Task: estimate the PET-OMat-S (machine-learned potential) result for zinc-blende gallium phosphide (F-43m) (under an applied pressure of 1 GPa).
Answer: direction-averaged lattice contribution to the thermal conductivity at 300 K 104.6 W/m·K and orientation-averaged phonon thermal conductivity at 300 K for isotopically pure material 116.4 W/m·K
As measured, GaP (F-43m) at ambient pressure has a thermal conductivity of 75 W/(m K) (300 K).

Q: What does PBEsol give for AlB2-type zirconium diboride (biaxial ε_∥ = -0.8%, (11-20) plane)?
A: The out-of-plane strain ε_⊥ for the (11-20) orientation is 0.266 %.

Task: estimate the PBE result for BaAlGa (P-6m2).
Answer: density of electronic states g(E) within roughly 0.2 eV on either side of the Fermi level 0.674 states/eV per atom, average v_F 3.052 10⁵ m/s, G_VRH 24.41 GPa, Young's modulus (Voigt–Reuss–Hill average) 59.78 GPa, C11 77.92 GPa and C12 27.32 GPa

Q: What does PET-OMat-S (machine-learned potential) give for ZrV2C3 (I4/mmm) (remark: without LO-TO splitting)?
A: The highest phonon wavenumber at q = 0 (without LO–TO splitting) is 703 cm⁻¹.

Q: What does LDA give for HfMoSi (P3m1)?
A: The theoretical electronic band gap is 0.00 eV.

Q: What does PBEsol give for lithium gallium selenide (I-42d)?
A: The mass per unit volume is 4.226 g/cm3, the mean distance to the closest neighbouring atom is 2.441 Å, the lattice parameter a is 5.848 Å, the length of lattice vector c is 10.78 Å and the mean bond length between the Se site and its 4 nearest neighbours is 2.469 Å.
Measurements on it find a = 5.863, c = 10.732 Å (single crystal, 296 K, single-crystal X-ray diffraction). Measurements on LiGaSe2 (Pna21) find a density of 4.24 g/cm³ (single crystal, calculated from X-ray cell).

Task: estimate the LDA result for GaAl2AsN4 (I-42m).
Answer: density of electronic states g(E) within roughly 0.2 eV on either side of the Fermi level 0.111 states/eV per atom

Task: estimate the PBE result for hcp zinc (biaxial ε_∥ = +1.2%, (0001) plane).
Answer: average v_F 13.95 10⁵ m/s, Drude plasma energy ħω_p averaged over directions 8.941 eV, in-plane Drude plasma frequency 7.622 eV, c-axis Drude plasma frequency 11.12 eV, mean ρ_0 × λ over crystal directions 9.916 10⁻¹⁶ Ω m² and ρλ figure of merit for basal-plane transport 12.75 10⁻¹⁶ Ω m²
Experiment gives unstrained Zn (P63/mmc) a plasma energy of 10 eV.